Computed values

PET-OMAD-S (machine-learned potential) predicts that ordered Zr₂In₀.₅Ga₀.₅ [#97] has a formation energy of -0.34 eV/atom.
PET-OMAD-S (machine-learned potential) predicts that RbCdP [#187] has a formation energy of -0.32 eV/atom.
r²SCAN gives chalcopyrite CdSnAs₂ [#122] (+3% uniaxial strain along [110], other dimensions held) a mean distance to the nearest neighbour of 2.649 Å, a shortest distance from As to its first shell of neighbours of 2.639 Å and a longest distance from As to its first shell of neighbours of 2.703 Å.
r²SCAN predicts that HfZr₂Ru₃ [#123] (-4.5% uniaxial strain along [001]) has a mean transverse strain of 0.998 %.
HSE06+D3(BJ) gives W2SnS3Se3 [Cm] (+1.6% biaxial strain in the (001) plane) a volume of 20.0 Å³/atom.
PBEsol gives Lu₂Ru₃Pt [#166] a formation energy of -0.53 eV/atom.
r²SCAN predicts that K2TiTeO6 [Fm-3m] (on the lattice of K2HfTeO6) has a mean distance to the nearest neighbour of 2.149 Å and a mean distance from the Ti site to its 6 nearest neighbours of 2.034 Å.
rigid-ion Morse (force field) predicts that BaSr2NiO4 [C2/c] has a volume of 17.0 Å³/atom.
LDA gives β-BeO (-1% uniaxial strain along [110]) a volume of 6.9 Å³/atom. As measured, unstrained BeO (P42/mnm) has a volume of 6.97 Å³/atom (diffraction).
SCAN gives MgAgSe₂O₆ [#12] (+2.4% uniaxial strain along [100]) a density of states within about 0.2 eV of the Fermi level of 0.230 states/eV per atom.
PBEsol+DMFT predicts that ordered V₃Ge₀.₅Si₀.₅ [#200] has a computed band gap of 0.00 eV.
PBEsol predicts that ZrVN₂ [#51] has a bulk modulus of 277 GPa.
HSE06 predicts that Pt2RhAl [P4/mmm] has a formation energy of -0.78 eV/atom.
PBEsol predicts that Mg2ZnN2 [C2/m] has a formation energy of -0.51 eV/atom.
OFR2 gives ZrSnPt₃Se₁₀ [#156] (at 1.5 GPa) a density of states within about 0.4 eV of the Fermi level of 0.180 states/eV per atom.
r²SCAN predicts that Ti₂AgPtGa₂ [#187] has a density of states within about 0.2 eV of the Fermi level of 0.739 states/eV per atom, a Drude plasma energy (mean over directions) of 4.686 eV, a Drude plasma energy (in the basal plane) of 3.225 eV, a Drude plasma energy (along c) of 6.714 eV, a resistivity times mean free path, ρλ (mean over directions) of 9.727 10⁻¹⁶ Ω m² and a resistivity times mean free path, ρλ (in the basal plane) of 20.71 10⁻¹⁶ Ω m².
PBEsol gives TaZr₂W₂Mo [#38] a computed band gap of 0.00 eV.
r²SCAN gives wurtzite SiC (-1.2% uniaxial strain along [1-100]) an energy relative to the unstrained cell of 2.431 meV/atom and a uniaxial stress, positive in tension of -6.237 GPa.
mBEEF gives Zn2GeSiSb2As2 [C2] a formation energy of -0.10 eV/atom.
SCAN0 predicts that ordered Sn₀.₁₂₅Si₀.₈₇₅ [#38] has a computed smallest direct gap of 1.641 eV.
r²SCAN gives NaAgF2 [P21/m] (+1% uniaxial strain along [100]) a lattice constant a of 4.728 Å, a lattice constant b of 3.254 Å, a lattice constant c of 6.974 Å, a density of 5.246 g/cm³, a mean distance to the nearest neighbour of 2.290 Å and a shortest distance from Ag to its first shell of neighbours of 2.363 Å.
HSE06 predicts that Ir₃RhP₄S₄ [#146] has a volume of 14.9 Å³/atom.
PET-OMat-S+D3(BJ) (machine-learned potential) gives LuTaO₄ [#12] a volume of 14.7 Å³/atom. Experiment gives LuTaO4 (P2/c) a volume of 11.92 Å³/atom (diffraction).
PBEsol+D3(BJ) gives PbGeO4 [I-4m2] a formation energy of -1.21 eV/atom.
HSE06 predicts that KAu₂PSe₄ [#23] (at 1.5 GPa) has a computed band gap of 1.56 eV.
PBEsol gives CoNiB₂ [#38] a bulk modulus of 304 GPa.
HSE06 gives Sr₂Ag₃In [#8] a bulk modulus of 38 GPa.
PBEsol gives NiAu₂Zn [#123] an elastic constant C13 of 153.2 GPa, an elastic constant C33 of 202.1 GPa, an elastic constant C44 of 82.15 GPa, a Drude plasma energy (mean over directions) of 4.384 eV, a Drude plasma energy (in the basal plane) of 4.787 eV and a Drude plasma energy (along c) of 3.441 eV.
HISS predicts that Ag2CoSnS4 [I-42m] (+0.8% biaxial strain in the (100) plane) has a largest spin moment on one atom of 2.648 μB, an energy relative to the unstrained cell of 0.493 meV/atom and a mean in-plane stress, positive in tension of 0.426 GPa.
PBEsol gives MgCd₂Hg₂S₅ [#44] a computed smallest direct gap of 0.562 eV.
r²SCAN+D3(BJ) predicts that 1T-SnSe₂ [#164] (at 2 GPa) has a volume of 24.8 Å³/atom. As measured, SnSe2 (P-3m1) at ambient pressure has a volume of 25.74 Å³/atom (diffraction).
HSE06 predicts that Lu₂Ti₂O₇ [#12] has a lattice constant a of 6.602 Å, a lattice constant b of 9.259 Å, a lattice constant c of 5.216 Å, a density of 5.918 g/cm³, a mean distance to the nearest neighbour of 1.888 Å and a β of the conventional cell of 101.0 °. Measurements on Lu2Ti2O7 (Fd-3m) find a density of 7290 kg/m³.